crystal & space group & functional & volume [Å³/atom] & experiment \\
\hline
NbWS$_{4}$ & P-3m1 & rev-vdW-DF2 & 19 & - \\
CuBiS$_{2}$ & P3m1 & SevenNet-l3i5 (machine-learned potential) & 24 & CuBiS2 (Pnma): volume = 21.81 Å³/atom (diffraction) \\